GGA-PBEsol predicts that monoclinic Cu7 In1 O4 [C2/m, monoclinic] has a V/N of 13.9 Å3/atom.

SevenNet-0 (machine-learned potential) gives monoclinic Bi1 In1 O6 Sc2 [Cm, monoclinic] a polycrystalline shear modulus in the Voigt-Reuss-Hill approximation of 39.66 GPa, an E_Hill of 106.4 GPa, a Poisson's ratio (Voigt–Reuss–Hill average) of 0.342, a speed of sound (longitudinal, polycrystalline) of 5.053 km s⁻¹, a transverse sound velocity vt of the polycrystalline aggregate of 2.477 km s⁻¹ and a Debye temperature from elastic constants of 351.4 K.

GFN1-xTB (tight binding) predicts that hexagonal Nb1 Se8 Ta1 W2 [P-6m2, hexagonal] (under uniaxial strain of -1.5% in the [11-20] direction, other dimensions fixed) has a calculated band gap of 0.00 eV.

revPBE predicts that a freestanding sheet of S4 Sn1 Ti1 (in-plane strain: +3%, biaxial) has an EA of 6.24 eV.

PW91 predicts that TiMoN [P21/c] has a DOS within ~0.4 eV of EF of 0.664 states/eV per atom.

GGA-PBE gives orthorhombic ordered Sn0.5Ge0.25Si0.25 [Pmm2, orthorhombic] (under uniaxial strain of +1% in the [001] direction, other dimensions fixed) a mean nearest-neighbour (NN) spacing of 2.595 Å, a minimum first-shell distance around Ge of 2.524 Å and a d_max from Ge to its first coordination shell of 2.687 Å.

GGA-PBE gives Zr2CN [P4/mmm] (-1.5% uniaxial strain along [001]) a DOS within ~0.2 eV of EF of 0.247 states/eV per atom, a mean Fermi velocity ⟨vF⟩ of 8.080 10⁵ m/s, a strain energy Es of 4.260 meV/atom and a stress along the uniaxial loading direction (positive for tension) of -7.496 GPa.

r²SCAN predicts that hexagonal barium sulphide (BaS) [P63/mmc, hexagonal] (starting prototype: wurtzite) has a V/N of 40.0 Å3/atom. In experiments on BaS (Fm-3m), the volume is 32.58 Å³/atom (diffraction).